First-principles data

- Ba$_2$ZrTiO$_6$ in P4/mmm, external pressure of 16 GPa: GGA-PBE (remark: doubtful) electron effective mass m* 0.64 m_0
- AuNiIn in P6$_3$/mmc: GGA-PBEsol N(E) within ~0.2 eV of E$_F$ 0.450 states/eV per atom
- K$_3$TaNb$_2$O$_9$ in Cm: HSE06@PBE calculated electronic band gap 3.88 eV
- SnGeSSe, ultrathin sheet: LAK (remark: doubtful) conduction band minimum below the vacuum level 3.33 eV
- NbMoRu6 in P-6m2: GGA-PBEsol N(E) within ~0.2 eV of E$_F$ 1.240 states/eV per atom
- Ca$_3$Zr$_2$HfO$_9$ in P$\bar{3}$m1: GGA-PBE mass density 4.882 g/cm3, ⟨d$_{NN}$⟩ 2.172 Å, a-axis lattice constant 5.832 Å, lattice constant c 7.218 Å, mean distance between the calcium site and the 12 closest atoms 2.927 Å
- cubic CsPbBr3 in Pm-3m: revPBE+D3(BJ) VRH shear modulus G 9.61 GPa, aggregate Young's modulus Y (VRH) 24.87 GPa, second-order elastic constant C$_{11}$ 48.96 GPa, second-order elastic constant C$_{12}$ 5.65 GPa, second-order elastic constant C$_{44}$ 5.18 GPa; vs experiment: C44 2.45 GPa (at 420 K, by inelastic neutron scattering, on a single crystal); CsPbBr3 (Pnma): Young's modulus 15.8 GPa
- ordered GaP$_{0.5}$As$_{0.5}$ in P3m1: GGA-PBE hole effective mass (harmonic mean over directions) 0.139 m_0
- orthorhombic ZnSiN2 in Pna21, +0.75% uniaxial strain along [100]: MACE-MPA-0+D3(BJ) (machine-learned potential) E(ε) − E(0) 0.533 meV per atom, uniaxial tensile stress (negative in compression) 2.187 GPa
- magnesium bromide (MgBr$_2$) in P4$_2$/mnm: GGA-PBEsol volume 26.3 Å3/atom
- SnGeSi$_2$O$_8$ in P1, +3% (001) biaxial strain: GGA-PBEsol calculated electronic band gap 3.06 eV
- TaNbVN$_3$ in P$\bar{6}$m2, P$\bar{6}$m2 ordering, 14% unlike pairs: GGA-PBE N(E) within ~0.4 eV of E$_F$ 0.151 states/eV per atom, total energy with respect to the P3m1-ordered phase -0.149 meV per atom
- AgCuIn$_2$Se$_2$S$_2$ in P$\bar{4}$, -1.6% (100) biaxial strain: PET-MAD-S 1.6 (machine-learned potential) E(ε) − E(0) 1.648 meV per atom, average of the two in-plane principal stresses (tension taken as positive) -0.725 GPa
- MgAlCH in P4/mmm: r2SCAN meta-GGA (remark: without LO-TO splitting) top zone-centre optical mode 925 1/cm
- potassium fluoride (KF) in Fm$\bar{3}$m: PBE0 calculated electronic band gap 8.75 eV; vs experiment: band gap 10.7 eV (rocksalt)
- PbGe2Si3N8 in Pm: GGA-PBE electron effective mass m* 0.45 m_0
- In5P4As in I-4: PET-OMat-S+D3(BJ) (machine-learned potential) formation enthalpy -0.18 eV per atom
- RbAu$_3$S$_2$ in C2/m, uniaxially strained by -2.25% along [010]: GGA-PBE (remark: doubtful) hole effective mass (harmonic mean over directions) 0.367 m_0
- Janus SnSSe in P3m1: PBE+D3(BJ) calculated electronic band gap 0.75 eV; vs experiment: SnSSe (alloy, P-3m1): band gap 1.59 eV (nanostructure, diffuse reflectance)
- Heusler Co$_2$FeIn: LAK Fermi velocity averaged over the Fermi surface 3.867 10⁵ m/s, largest atomic spin magnetic moment 3.070 μB
- Ti$_2$Mo$_2$SeTe$_7$ in P3m1: DFT-LDA N(E) within ~0.4 eV of E$_F$ 0.476 states/eV per atom
- Nb2WMoSe8 in Pmm2, +0.5% biaxial strain in the (010) plane: r2SCAN+D3(BJ) volume 21.4 Å3/atom
- CoAgCu$_6$ in P4/mmm: optB88-vdW largest atomic spin magnetic moment 1.228 μB
- MgCdHg3ZnTe6 in P1, +1.2% uniaxial strain along [010]: r2SCAN meta-GGA a-axis lattice constant 7.496 Å, lattice parameter b 8.001 Å, lattice constant c 7.901 Å, mass density 6.376 g/cm3, ⟨d$_{NN}$⟩ 2.753 Å, d$_{min}$(Mg–first shell) 2.779 Å